{"compound": "In8Se12S3", "space_group": "C2/c", "method": "HSE06", "computed minimum direct band gap [eV]": 2.23, "computed band gap with SOC [eV]": 2.16}
{"compound": "Al4SiC4", "space_group": "Pnma", "lab value": "Al4SiC4 (hexagonal wurtzite-type Al4SiC4, P63mc): smallest direct gap 3.2 eV (phase modulated spectroscopic ellipsometry)", "method": "HSE06", "computed minimum direct band gap [eV]": 2.06}